First-principles data

We ran r²SCAN+rVV10 on Hg₇Be₈SnTe₁₆ in #81 and found that its calculated band gap is 0.00 eV.
When Pt₇IrO₁₅F in #145 is calculated with B3LYP, the calculated band gap is 0.80 eV.
We ran HSE on Cs3LaThSnS6 in P6322 and found that its calculated band gap is 2.66 eV.
We ran HSE on Li₃TaO₄ in #217 and found that its calculated band gap is 6.14 eV. As measured, Li3TaO4 (alloy, Fm-3m) has a band gap of 4.65 eV.
We ran HSE on BaP₁₀ in #36 and found that its calculated band gap is 1.94 eV.
We ran HSE on Li2LaAlTe4 in I-42m and found that its calculated band gap is 1.65 eV.
We ran HSE on Ba₃Cd₂As₂S₂ in #166 and found that its calculated band gap is 1.43 eV.
When WB₂S₄ in #156 is calculated with HSE, the calculated band gap is 2.13 eV.
We ran r²SCAN+U on Ba₁₆V₇MoF₄₈ in #2 and found that its calculated band gap is 2.88 eV.
We ran an optimally tuned hybrid with spin-orbit coupling on W₃TeS₅ in #36 and found that its calculated band gap is 1.29 eV.
We ran HSE06 with spin-orbit coupling on BaPb₂S₃ in #71 and found that its calculated band gap is 1.48 eV.
When Si₇C₇H₉ in #12 is calculated with DD-r²SCANH, the calculated band gap is 4.89 eV.
When Ba₉Sb₂Te₆ in #148 is calculated with r²SCAN+rVV10, the calculated band gap is 0.87 eV.
When CsAgUTeS₂ in #63 is calculated with r²SCAN (remark: without spin-orbit coupling), the calculated band gap is 0.29 eV.
When TiV2O7 in C2/c is calculated with HSE, the calculated band gap is 3.66 eV.
When Si₃₉C₄₁ in #6 is calculated with HSE, the calculated band gap is 3.05 eV.